DFT results

Calculations on Ta6Fe16Ge7 in Fm-3m with DFT-r2SCAN yield a largest local moment of 2.51 Bohr magnetons, a saturation magnetization of 0.00 T, a magnitude of the spin polarization at the Fermi level of 0.00 % and an energy advantage of parallel spin alignment over the best alternative arrangement of -41 meV per magnetic atom. Calculations on a (10-11)-oriented surface of Ti2SnC MAX phase with DFT-r2SCAN yield a surface formation energy of 1.76 J/m^2. With diffusion Monte Carlo on cohesion (with LDA's fixed nodes, against r2SCAN), we obtain for dimer-phase Cs3Sb2I9 a DMC correction to E_coh of 0.02 eV/atom. With DFT-r2SCAN, we obtain for AgZn2AlTe4 in I-4 a modulus of rigidity of 21 GPa and an E of 55.1 GPa. Calculations on spinel ZnGa2O4 in Fd-3m with DFT-HSE06 yield a bulk modulus calculated with the HSE06 hybrid functional of 196 GPa, a modulus of rigidity from HSE06 of 89 GPa and an E (HSE06) of 232 GPa. Measurements on ZnGa2O4 (Fd-3m) find a bulk modulus of 233 GPa (spinel) and a Young's modulus of 227 GPa (polycrystal). With r2SCAN+rVV10, we obtain for ordered ZnTe0.5Se0.5 in R3m a V/N of 25.2 Å³/atom. Calculations on a (0001)-oriented surface of AlB2-type BaGa2 with r2SCAN+rVV10 yield an E_vac − EF of 1.64 eV. With DFT-r2SCAN, we obtain for LiH3As2O7 in P-1 a bulk modulus B0 of 17 GPa. With DFT-r2SCAN, we obtain for Ba8Bi4O17 in Cm a magnetic moment per atom of 0.00 μ_B/atom. With DFT-r2SCAN, we obtain for Fe2P in P-62m a largest local moment of 2.46 Bohr magnetons, a saturation magnetization of 1.11 T, a magnitude of the spin polarization at the Fermi level of 62 % and an energy advantage of parallel spin alignment over the best alternative arrangement of 35 meV per magnetic atom. Experiment gives it an ordered moment of 0.92 μB (single crystal, for Fe, 77 K, polarized neutron diffraction at liquid-nitrogen temperature) and a saturation moment per atom of 0.9567 μB (hexagonal Fe2P type, magnetisation). With r2SCAN+rVV10, we obtain for Rb2Ge2Se5 in C2/c a magnetic moment per atom of 0.00 μ_B/atom. With AFQMC on cohesion (with the RPA's size correction), we obtain for AlSiO3 in P-31m an atomisation energy per atom calculated with AFQMC of 6.31 eV/atom and a fraction of the cohesive energy due to electron correlation of 30.2 %. Calculations on a (11-20)-oriented surface of PaV3O6 in R3 with r2SCAN+rVV10 yield a surface formation energy of 1.75 J/m^2. With r2SCAN+U, we obtain for MnSn(PO4)2 in C2/m a largest local moment of 4.16 Bohr magnetons, a saturation magnetization of 0.00 T and an energy advantage of parallel spin alignment over the best alternative arrangement of -1 meV per magnetic atom. Calculations on orthorhombic CaGe2O5 with DFT-r2SCAN yield a V/N of 10.8 Å³/atom. Experimentally, CaGe2O5 (P1) has a volume of 11.28 Å³/atom (diffraction). Calculations on Zr3Mn2Ga6 in Pmmn with DFT-r2SCAN yield a magnetic moment per atom of 0.00 μ_B/atom. Calculations on B in Pnnm with DFT-r2SCAN yield a heat of formation of 0.03 eV/atom. In the lab, B (amorphous) shows a formation enthalpy of 0.9 kcal/mol (298.15 K, relative to beta crystalline boron). Calculations on Mn2FeMoO6 in P1 with r2SCAN+U yield a largest local moment of 4.09 Bohr magnetons, a saturation magnetization of 0.42 T and an energy advantage of parallel spin alignment over the best alternative arrangement of -80 meV per magnetic atom. Measurements on Mn2FeMoO6 (R3) find an ordered moment of 4 μB (for Mn, 10 K, powder neutron diffraction). With DFT-r2SCAN, we obtain for Sc4GaTe3 in P2/c a heat of formation of -1.17 eV/atom. Calculations on Ti8CN7 in Fm-3m with DFT-r2SCAN yield a modulus of rigidity of 205 GPa and an E of 498 GPa. Calculations on Ti5Zn2Ga in I4/mmm with DFT-r2SCAN yield a mass per unit volume of 5.76 g cm⁻³, an energy relative to competing phases of 12 meV atom⁻¹, a crystal binding energy relative to isolated atoms of 3.94 eV/atom and a density of states at the Fermi level of 0.64 per eV per atom. With DFT-r2SCAN, we obtain for β-Si3N4 in P63/m a V/N of 10.4 Å³/atom. In the lab, Si3N4 (P63/m) shows a volume of 10.39 Å³/atom (150 K, diffraction). With DFT-r2SCAN, we obtain for LiCu2 in Immm a modulus of rigidity of 32 GPa and an E of 85 GPa. With DFT-r2SCAN, we obtain for Ti4AlSb2 in I4/mcm a mass per unit volume of 5.62 g cm⁻³, an energy relative to competing phases of 53 meV atom⁻¹, a crystal binding energy relative to isolated atoms of 4.42 eV/atom and a density of states at the Fermi level of 0.59 per eV per atom.